Q: What does OFR2 give for TaRh2Cu [P4/mmm]?
A: The mean density of states in a window of roughly ±0.2 eV centred on E_F is 0.161 states/eV per atom and the Fermi velocity averaged over the Fermi surface is 5.588 10⁵ m/s.

Q: What does DFT (r2SCAN) give for the lithium titanium nitride Li2TiN2 [P-3m1] (uniaxially strained by +1.2% along [1-100])?
A: The avg. transverse strain ε_T is -0.256 %.

When Tl2SiSe3 (P-1) is measured, a = 6.875, b = 6.866, c = 8.731 Å (X-ray diffraction, on the paper's own axes). When unstrained Tl2SiSe3 (triclinic, P-1) is measured, the density is 6.49 g/cm³ (X-ray density).
Task: estimate the hybrid DFT (HSE06) result for Tl2SiSe3 [P-1] (biaxially strained by -1.6% in the (001) plane).
Answer: unit-cell edge length a 7.004 Å, cell length b 6.979 Å, cell length c 8.924 Å, crystal density 6.076 g/cm³, mean distance to the closest neighbouring atom 2.548 Å and shortest bond length from Si to its first coordination sphere 2.232 Å

Q: What does HSE03 give for CdSc2O [R3m]?
A: The mean density of states in a window of roughly ±0.2 eV centred on E_F is 0.518 states/eV per atom and the Fermi velocity averaged over the Fermi surface is 3.568 10⁵ m/s.

Q: What does hybrid DFT (HSE06) give for antifluorite Be2Si?
A: The frequency of the lowest Γ-point optical mode (negative values denote imaginary frequencies) is 376.7 cm⁻¹.

Q: What does hybrid DFT (HSE06) give for intermetallic TiAuAl [P-62m] (using the TiIrAl cell parameters)?
A: The computed E_gap is 0.0 eV.

Task: estimate the DFT-PBEsol result for Ba2LuO3Cl [P4/nmm].
Answer: Debye characteristic temperature from elastic data 291.7 K

Q: What does DFT (LDA) give for Y3O4I [P4/mmm]?
A: The mean atomic volume is 17 A^3/atom.

Q: What does hybrid DFT (HSE06) give for Ba4N2ClI [R-3m]?
A: The computed E_gap is 2.0 eV.

Q: What does DFT (LDA) give for the magnesium copper indium sulfide Mg2CuInS4 [I-42m] (remark: doubtful)?
A: The orientationally averaged electronic relative permittivity ε_r,∞ is 6.402 and the long-wavelength refractive index n_∞ averaged over polarisation directions is 2.530.

Q: What does DD-PBE0 give for the silver rhodium sulfide AgRhS2 [R3m]?
A: The computed E_gap is 0.9 eV.

Task: estimate the MS2 result for Ta2MoPd [P4/mmm] (remark: doubtful: it includes the strain energy of another functional's geometry).
Answer: formation energy -0.2 eV/atom